Simulation summary

Calculations on Ga3AlAs3Sb (R3m) with HISS+SOC yield a calculated smallest direct gap of 0.710 eV.
With GW (G₀W₀@HSE06), we obtain for tetragonal ordered Mg0.25Cd0.25Zn0.5S (No. 111) a calculated smallest direct gap of 3.713 eV.
Experimentally, Mg0.5Zn0.5O (alloy, P63mc) has a band gap of 4.5 eV (film). With AM05, we obtain for tetragonal ordered Mg0.5Zn0.5O (No. 141) (-1.5% (001) biaxial strain) a calculated smallest direct gap of 3.159 eV.
In experiments on unstrained CaF2 (Fm-3m), the smallest direct gap is 12.1 eV (far-UV reflectance). With CAM-B3LYP, we obtain for fluorite calcium fluoride (uniaxial strain ∥ [110]: +1.5%) a calculated smallest direct gap of 12.83 eV.
Calculations on rhombohedral Mg2Cd4ZnS7 (No. 160) (same cell size and shape as Mg2Cd4ZnSe7) with HSE yield a calculated smallest direct gap of 2.146 eV.
Calculations on BaGaAlSe4 (P4/nbm) with optPBE-vdW yield a calculated smallest direct gap of 2.049 eV.
Calculations on LiInF4 (Cmmm) with HSE12 yield a calculated smallest direct gap of 7.521 eV.
With PBE0, we obtain for tetragonal ordered Sn0.25Si0.75 (No. 115) (P = 2 GPa) a calculated smallest direct gap of 1.706 eV.
With HISS+SOC, we obtain for rhombohedral Pb3GeO8 (No. 148) a calculated smallest direct gap of 1.018 eV.
Calculations on orthorhombic ordered ZnS0.25Se0.5Te0.25 (No. 25) (applied [100]–[010] shear of +3.6%) with LDA yield a calculated smallest direct gap of 1.023 eV.
With r²SCAN, we obtain for monoclinic Al4N3P (No. 6) (+1.5% (001) biaxial strain) a calculated smallest direct gap of 1.082 eV.
With DD-RSH-CAM, we obtain for monoclinic Ca5B3O9F (No. 8) (P = 2 GPa) a calculated smallest direct gap of 8.566 eV.